First-principles data

| Crystal | Symmetry | System | Method | Remark | Result | observed |
|---|---|---|---|---|---|---|
| Al2GeSiO7 | Cm | biaxially strained by +0.5% in the (001) plane | GGA-PBE | - | distance from Si to its farthest first-shell neighbor 1.703 Å; strain component in the direction normal to (001) -0.385 % | - |
| Zr3S5Te | - | two-dimensional crystal | GGA-PBE | doubtful: the gap is so narrow that the bands may be crossed or inverted | calculated smallest direct gap 0.253 eV | - |
| PbSnO2S | I4mm | - | GGA-PBE | - | ΔHf -0.75 eV atom⁻¹ | - |
| MgZnO2 | P3m1 | - | GLLB-SC | - | calculated energy gap 3.18 eV | MgZnO2 (alloy, P63mc): band gap = 4.5 eV (film) |
| rhombohedral BaTiO3 | R3m | - | optB88-vdW | - | calculated energy gap 2.60 eV | BaTiO3 (P4mm): band gap = 3.25 eV |
| alpha-B6O | - | - | SCAN | doubtful | directional harmonic mean hole mass ⟨1/mh*⟩⁻¹ 0.514 m₀ | - |
| InGaBi2 intermetallic | P-4m2 | - | vdW-DF-cx | doubtful | DOS near EF (about ±0.2 eV) 0.255 states/eV per atom | - |
| Ga4AsSb3 | P-43m | - | GGA-PBEsol | without LO-TO splitting | highest optical phonon frequency at Γ 229 cm^-1 | - |
| Pb4SSe3 | R-3m | +1% strain applied along the [11-20] axis | SevenNet-0 (machine-learned potential) | - | energy relative to the unstrained structure 0.330 meV/atom; longitudinal stress in uniaxial tension (+) or compression (−) 0.362 GPa | - |
| Sn2GeSeTe2 | P-3m1 | +0.8% biaxial strain in the (0001) plane | BLYP | - | cell volume per atom 32.3 Å³ per atom | - |
| InGaAs2 (indium gallium arsenide) | P3m1 | - | PBEsol+D3 | - | calculated energy gap 0.00 eV | Ga0.5In0.5As (alloy): band gap = 0.8 eV (polycrystal, 100 K, direct, n = 5e16 to 2.5e18 cm-3, photoconductivity) |
| HfZr3O8 (hafnium zirconium oxide) | Pmm2 | +6.75% shear deformation between [100] and [010] | GGA-PBEsol | - | CBM effective mass 0.75 m₀ | - |
| InGaCuO4 (indium gallium copper oxide) | R3m | -2% strain applied along the [0001] axis | GGA-PBEsol | - | mean strain normal to the load axis 0.756 % | - |
| ScNbC2 (scandium niobium carbide) | R-3m | - | GGA-PBEsol | - | DOS near EF (about ±0.2 eV) 0.161 states/eV per atom; average vF 5.358 10⁵ m/s | - |
| InAlN2 (indium aluminum nitride) | P3m1 | - | LDA | - | calculated density 5.608 g/cm^3; mean NN distance 1.937 Å; lattice parameter a 3.278 Å; c lattice constant 5.404 Å; mean distance d_avg of the 4 nearest atoms from the In site 2.097 Å | - |
| ZnSiO3 | C2/m | - | LDA | - | calculated smallest direct gap 2.621 eV | - |